Simulation summary

Task: estimate the DFT (r2SCAN) result for InGa₂ [I4/mmm] (remark: doubtful: the k-mesh, or the interpolation on it, may be too coarse).
Answer: lattice constant c 10.97 Å, density 6.726 g/cm³, mean distance to the nearest neighbour 2.916 Å, shortest distance from Ga to its first shell of neighbours 2.815 Å and longest distance from Ga to its first shell of neighbours 3.486 Å

Q: What does DFT (r2SCAN) give for Pd₃NiSn₂Sb₆ [R3̄] (+0.5% biaxial strain in the (10-10) plane)?
A: The lattice constant c is 11.22 Å, the density is 8.200 g/cm³, the mean distance to the nearest neighbour is 2.634 Å, the shortest distance from Sn to its first shell of neighbours is 2.677 Å, the longest distance from Sn to its first shell of neighbours is 2.883 Å and the strain normal to the (10-10) plane is -0.641 %.

Q: What does DFT (PBEsol) give for β-USi₂ (+2% biaxial strain in the (10-10) plane)?
A: The lattice constant c is 3.831 Å, the density is 9.202 g/cm³, the mean distance to the nearest neighbour is 2.514 Å, the shortest distance from U to its first shell of neighbours is 2.955 Å, the longest distance from U to its first shell of neighbours is 3.024 Å and the strain normal to the (10-10) plane is -1.890 %.
As measured, unstrained USi2 (β, hexagonal, P6/mmm) has a = 4.028, c = 3.852 Å (X-ray diffraction) and a density of 9.25 g/cm³ (X-ray density).

Task: estimate the DFT (r2SCAN) result for Nb8Ru [I4/mmm] (-1% uniaxial strain along [100]).
Answer: lattice constant c 3.281 Å, density 8.996 g/cm³, mean distance to the nearest neighbour 2.793 Å, shortest distance from Nb to its first shell of neighbours 2.780 Å, longest distance from Nb to its first shell of neighbours 3.310 Å and mean transverse strain 0.343 %

Q: What does hybrid DFT (HSE06) give for scheelite SrWO4 [I41/a] (-1.2% biaxial strain in the (110) plane)?
A: The lattice constant c is 11.86 Å, the density is 6.327 g/cm³, the mean distance to the nearest neighbour is 1.915 Å, the shortest distance from Sr to its first shell of neighbours is 2.567 Å, the longest distance from Sr to its first shell of neighbours is 2.655 Å and the strain normal to the (110) plane is 0.980 %.
In the lab, unstrained SrWO4 (scheelite type, I41/a) shows a = 5.4, c = 11.91 Å. In the lab, unstrained SrWO4 (scheelite, I41/a) shows a density of 6.354 g/cm³.

Task: estimate the DFT (r2SCAN) result for TiVN₂ [R3̄m] (-1.2% uniaxial strain along [11-20]).
Answer: lattice constant c 14.45 Å, density 5.835 g/cm³, mean distance to the nearest neighbour 2.075 Å, shortest distance from Ti to its first shell of neighbours 2.084 Å, longest distance from Ti to its first shell of neighbours 2.096 Å and mean transverse strain 0.299 %

Q: What does DFT (r2SCAN) give for K₄HgP₂ [R3̄m] (-0.5% biaxial strain in the (11-20) plane)?
A: The lattice constant c is 27.00 Å, the density is 2.798 g/cm³, the mean distance to the nearest neighbour is 2.902 Å, the shortest distance from P to its first shell of neighbours is 2.392 Å, the longest distance from P to its first shell of neighbours is 2.392 Å and the strain normal to the (11-20) plane is 0.306 %.
When unstrained K4HgP2 (R-3m) is measured, c = 26.977 Å (single crystal, single-crystal X-ray diffraction).

Task: estimate the hybrid DFT (HSE06) result for Li₂Ti₇Nb₆O₃₀ [P3] (-1.5% uniaxial strain along [1-100]).
Answer: lattice constant c 23.33 Å, density 4.381 g/cm³, mean distance to the nearest neighbour 1.858 Å, shortest distance from Li to its first shell of neighbours 1.904 Å, longest distance from Li to its first shell of neighbours 2.036 Å and mean transverse strain 0.407 %

Q: What does r2SCAN+D3(BJ) give for trigonal Se [P3121] (+4.5% uniaxial strain along [11-20])?
A: The lattice constant c is 4.995 Å, the density is 4.771 g/cm³, the mean distance to the nearest neighbour is 2.379 Å, the shortest distance from Se to its first shell of neighbours is 2.379 Å, the longest distance from Se to its first shell of neighbours is 2.381 Å and the mean transverse strain is -1.319 %.
In the lab, unstrained Se (gray, hexagonal, P3121) shows a = 4.364, c = 4.959 Å. In the lab, unstrained Se (grey, P3121) shows a density of 4.8 g/cm³ (298 K).

Task: estimate the DFT (r2SCAN) result for Ge3Si2C [P3m1] (+1% biaxial strain in the (10-10) plane).
Answer: lattice constant c 18.67 Å, density 4.288 g/cm³, mean distance to the nearest neighbour 2.194 Å, shortest distance from Ge to its first shell of neighbours 2.032 Å, longest distance from Ge to its first shell of neighbours 2.485 Å and strain normal to the (10-10) plane -0.531 %

Q: What does DFT (r2SCAN) give for BaCu2P2 [I4/mmm] (+1.2% biaxial strain in the (100) plane)?
A: The lattice constant c is 12.17 Å, the density is 5.537 g/cm³, the mean distance to the nearest neighbour is 2.546 Å, the shortest distance from Ba to its first shell of neighbours is 3.370 Å, the longest distance from Ba to its first shell of neighbours is 3.664 Å and the strain normal to the (100) plane is -0.632 %.

Task: estimate the DFT (r2SCAN) result for FeNiF6 [R-3] (remark: doubtful).
Answer: lattice constant c 13.14 Å

Q: What does DFT (PBEsol) give for Sc₃Ru₄Zn [R3̄m] (remark: doubtful)?
A: The lattice constant c is 21.61 Å.

Q: What does hybrid DFT (HSE06) give for beta-MoSi₂ [P6₂22] (+0.8% biaxial strain in the (10-10) plane)?
A: The lattice constant c is 6.600 Å, the density is 6.316 g/cm³, the mean distance to the nearest neighbour is 2.559 Å, the shortest distance from Mo to its first shell of neighbours is 2.569 Å, the longest distance from Mo to its first shell of neighbours is 2.676 Å and the strain normal to the (10-10) plane is -0.365 %.
Experimentally, unstrained MoSi2 (C40, hexagonal, P6222) has a density of 6.29 g/cm³ (X-ray). Experimentally, unstrained MoSi2 (CrSi2 type (C40), high-temperature, P6222) has c = 6.529 Å.

Q: What does DFT (r2SCAN) give for Mg₂ZrTiO₆ [R3] (+3% biaxial strain in the (11-20) plane)?
A: The lattice constant c is 14.41 Å, the density is 4.199 g/cm³, the mean distance to the nearest neighbour is 1.971 Å, the shortest distance from Ti to its first shell of neighbours is 1.884 Å, the longest distance from Ti to its first shell of neighbours is 2.183 Å and the strain normal to the (11-20) plane is -2.225 %.

Task: estimate the hybrid DFT (HSE06) result for wurtzite ZnTe (-2.4% biaxial strain in the (10-10) plane).
Answer: lattice constant c 6.957 Å, density 5.690 g/cm³, mean distance to the nearest neighbour 2.626 Å, shortest distance from Te to its first shell of neighbours 2.626 Å, longest distance from Te to its first shell of neighbours 2.654 Å and strain normal to the (10-10) plane 1.983 %
As measured, unstrained ZnTe (cubic, F-43m) has a density of 5.51 g/cm³ (298 K). As measured, unstrained ZnTe (wurtzite, P63mc) has a = 4.31, c = 7.09 Å (298 K).